DFT results

compound, symmetry, system, method, remark, result, experiment
AuNiSb2, P-3m1, -, r²SCAN+rVV10, -, "mean density of states in a window of roughly ±0.2 eV centred on EF 0.394 states/eV per atom; average Fermi velocity 7.407 10⁵ m/s; ħω_p (directional average) 6.143 eV; bare in-plane plasma frequency ωp,ab 6.553 eV; c-axis Drude plasma frequency 5.228 eV; direction-averaged ρλ 11.87 10⁻¹⁶ Ω m²", -
Mg2STe, P3m1, +0.75% biaxial strain in the (0001) plane, r2SCAN meta-GGA, -, wavenumber of the lowest-lying optical phonon at the Brillouin zone centre (negative if imaginary) 68.00 cm⁻¹, -
GeSb3, R-3m, -, r2SCAN meta-GGA, -, formation energy per atom 0.11 eV per atom, -
Sn3Pb3S2Se4, "C2, monoclinic", under biaxial strain of -1% in the (010) plane, DFT-LDA, -, computed band gap Eg 0.00 eV, -
ScBiO3, "C2/m, monoclinic", -, r²SCAN+D3(BJ), -, volume 14.1 Å3/atom, ScBiO3 (C2): volume 13.73 Å³/atom (diffraction)
gamma′-Co4N, -, "+2% strain along the [111] axis, no transverse cell relaxation", WC, -, mean density of states in a window of roughly ±0.2 eV centred on EF 1.370 states/eV per atom; spin polarization around the Fermi energy -80.48 %; max. atomic spin moment ms 1.922 μB, "Co4N (Pm-3m): ordered moment 1.43 μB (film, for Co, 300 K, XMCD)"
ordered In0.5Ga0.5Te, "P3m1, trigonal", -, DFT-LDA, -, volume 31.1 Å3/atom, -
Ba2Zn2Al, "Immm, orthorhombic", -, DFT (PBEsol), -, volume 28.6 Å3/atom, -
In3AuBi4, "I-42m, tetragonal", -, HSE06 hybrid DFT, -, formation energy per atom 0.07 eV per atom, -
ordered Hf0.5Zr0.5CoAs, "P-4m2, tetragonal", cell parameters taken from HfZrIr2As2, revPBE0, -, computed smallest direct gap 2.119 eV, -
LaFe2SiP, "I4mm, tetragonal", -, r2SCAN meta-GGA, -, mean density of states in a window of roughly ±0.2 eV centred on EF 0.531 states/eV per atom, -
MoRuNi2, "Pmm2, orthorhombic", -, HSE06 hybrid DFT, -, computed band gap Eg 0.00 eV, -
AgInCl4, "I-4, tetragonal", 3 GPa, PET-MAD-S 1.6 (machine-learned potential), -, wavenumber of the lowest-lying optical phonon at the Brillouin zone centre (negative if imaginary) 38.09 cm⁻¹, -
ordered Ba0.5Sr0.25Ca0.25O, "P2/m, monoclinic", -, r2SCAN meta-GGA, -, computed smallest direct gap 2.774 eV, -
HfNb3S8, "C2/m, monoclinic", -, rVV10, -, volume 20.5 Å3/atom, -
LiCrSe2, "R3m, rhombohedral", -, DFT (PBEsol), -, C11 104.8 GPa; C12 32.53 GPa; C13 26.06 GPa; C33 100.2 GPa; C44 -1.13 GPa; max. atomic spin moment ms 2.898 μB, -
ScRhAg2, I4/mmm, -, PET-OMat-S (machine-learned potential), -, C44 61.58 GPa; VRH Poisson's ratio 0.323, -
BaAu3In, "I4mm, tetragonal", -, rev-vdW-DF2, -, mean density of states in a window of roughly ±0.2 eV centred on EF 0.398 states/eV per atom, -
A15 Nb3In, -, under biaxial strain of +0.5% in the (110) plane, PBEsol+DMFT, -, largest long-lived d-shell local moment in the paramagnetic state 0.213 μB; largest instantaneous d-shell moment m_inst 1.758 μB; effective mass enhancement 1.152, -
Y5Mg, "P-6m2, hexagonal", -, HSE06 hybrid DFT, -, bulk modulus 38 GPa, -
SrZnCdF6, P312, -, DFT (PBEsol), -, mean high-frequency relative permittivity 2.350; direction-averaged n(0) 1.533; birefringence Δn (ne − no) -0.045, -
TiSn3S3Se5, "P3m1, trigonal", -, PET-MAD-S 1.6+D3(BJ) (machine-learned potential), -, bulk modulus 36 GPa, -
MnAl2, "P6/mmm, hexagonal", -, DFT-LDA, not the ground state; doubtful, volume 12.6 Å3/atom, -
Au2HgSnSeTe3, "Cm, monoclinic", -, DFT-LDA, -, mean density of states in a window of roughly ±0.2 eV centred on EF 0.168 states/eV per atom, -